{"formula": "C₁₄H₁₄N₄O₆", "sg": "P1̄, No. 2", "xc": "HSE06+D3", "longest O–neighbour distance in the first coordination sphere [Å]": 1.267}
{"formula": "CoTeMoO6", "sg": "P21212", "experiment": "ordered moment = 3.59 μB (for Co, 2 K, powder neutron diffraction)", "xc": "HSE06 hybrid DFT", "remark": "not the ground state", "maximum local spin moment [Bohr magnetons]": 2.705}
{"formula": "W₅Ta₄Hf", "sg": "P4/mmm, No. 123", "xc": "r2SCAN meta-GGA", "unit-cell edge length a [Å]": 3.240, "unit-cell parameter c [Å]": 16.32, "density [g cm⁻³]": 17.66, "mean NN distance [Å]": 2.799, "smallest first-neighbour distance of tungsten [Å]": 2.775, "longest W–neighbour distance in the first coordination sphere [Å]": 3.506}
{"formula": "Ni₇FeB₄", "sg": "Cmm2, No. 35", "xc": "DFT-LDA", "electronic DOS in a window of about ±0.4 eV centered on the Fermi energy [states/eV per atom]": 0.714, "spin polarisation in the vicinity of the Fermi level [%]": -11.92, "maximum local spin moment [Bohr magnetons]": 1.632}
{"formula": "Al₅Mn₂Mo", "sg": "I4/mmm, No. 139", "case": "-1.5% uniaxial strain along [100]", "xc": "r2SCAN meta-GGA", "unit-cell parameter c [Å]": 15.56, "density [g cm⁻³]": 5.024, "mean NN distance [Å]": 2.626, "smallest first-neighbour distance of aluminum [Å]": 2.603, "longest Al–neighbour distance in the first coordination sphere [Å]": 2.841, "⟨ε⊥⟩ [%]": 0.528}
{"formula": "C12H12N2S2", "sg": "P-1", "xc": "HSE06+D3", "theoretical direct gap Eg,dir [eV]": 3.678}
{"formula": "In4Te3", "sg": "Pnnm", "case": "-1.5% biaxial strain in the (100) plane", "experiment": "unstrained In4Te3 (In4Se3 type, orthorhombic, Pnnm): band gap = 0.48 eV (direct)", "xc": "r2SCAN meta-GGA", "theoretical direct gap Eg,dir [eV]": 0.249}
{"formula": "InSc₂O", "sg": "R3̄m, No. 166", "xc": "MACE-MPA-0 (machine-learned potential)", "volume [Å³ per atom]": 17.1}
{"formula": "PbK₂Br₆", "sg": "I4/m, No. 87", "xc": "HSE06 hybrid DFT", "effective mass of electrons [mₑ]": 0.50}
{"formula": "Be₄RbAs₃", "sg": "P4/mmm, No. 123", "xc": "BEEF-vdW", "effective mass of electrons [mₑ]": 0.41}
{"formula": "Re₂Sn₂Se₅Te₃", "sg": "P3m1, No. 156", "xc": "rev-vdW-DF2", "volume [Å³ per atom]": 25.0}
{"formula": "Pu₂O₂S", "sg": "P3̄m1, No. 164", "case": "+1.6% uniaxial strain along [0001]", "xc": "WC", "net spin moment [μB per atom]": 2.00}